Within HSE06+D3, I1 Sb1 Se1 in #62 is found to have a Raman scattering efficiency of the strongest peak above 50 cm⁻¹ (HSE06) of 12888.9 10⁻⁹ per cm and steradian, a HSE06 differential Raman cross section per unit volume summed over all non-LO lines above 50 cm⁻¹ of 50784.1 10⁻⁹ per cm and steradian, an integrated intensity of the strongest Raman mode normalized to the total spectral area, calculated with HSE06 of 25 % and a HSE06 maximum zone-center phonon frequency without the non-analytical term correction of 225 cm^-1. Experiment gives I1 Sb1 Se1 (Pnma) a highest zone-centre phonon of 206 cm⁻¹ (film, Raman scattering).